PET-OMAD-S+D3(BJ) (machine-learned potential) gives WMoS4 [P-6m2] (remark: without LO-TO splitting) a highest Γ-point phonon frequency of 468 1/cm. SevenNet-l3i5 (machine-learned potential) gives Pb2LaNbO6 [Fm-3m] (remark: without LO-TO splitting) a highest Γ-point phonon frequency of 776 1/cm. SevenNet-0 (machine-learned potential) predicts that Mg2TiSiO6 [R-3] (ordered, space group R-3, 0% unlike pairs) has a total energy with respect to the R3-ordered phase of -7.925 meV atom⁻¹. GGA-PBE gives tetragonal barium metatitanate (+2% biaxial strain parallel to (001), zero out-of-plane strain) (remark: without LO-TO splitting) a highest Γ-point phonon frequency of 582 1/cm. In the lab, unstrained BaTiO3 (P4mm) shows a highest zone-centre phonon of 519 cm⁻¹ (polycrystal, Raman). LAK gives MnPt4 [I4/mmm] a magnetization M of 0.8 μB per atom. LDA+U predicts that Sr2ZrTiO6 [P4/mmm] has a calculated band-gap energy of 2.6 eV. r²SCAN predicts that LaCo2As2 [I4/mmm] has a magnetization M of 0.4 μB per atom. Measurements on LaCo2As2 (I4/mmm) find a net moment of 0.176 μB/atom (with 1.98 Co atoms per formula unit, at 10 K, from the magnetisation in a field, on a polycrystal). GGA-PBE gives Lu2ScAl9 [P-3m1] a density of states within about 0.4 eV of the Fermi energy of 0.347 states/eV per atom. r²SCAN predicts that K2SnCl6 [P21/c] has a shortest distance between tin and a neighbouring atom of 2.445 Å. GGA-PBEsol gives Sc4AlGaN6 [P4/nmm] ((100) plane strained biaxially by +1.5%) a calculated minimum direct band gap of 0.169 eV. revTPSS gives Sn2GeSiO8 [Pm] (+1.5% biaxial strain in the (001) plane) a direction-averaged hole mass m_h (harmonic mean) of 1.518 mₑ. SevenNet-0 (machine-learned potential) gives In2ScAlN4 [R3m] a V/N of 12 A^3/atom.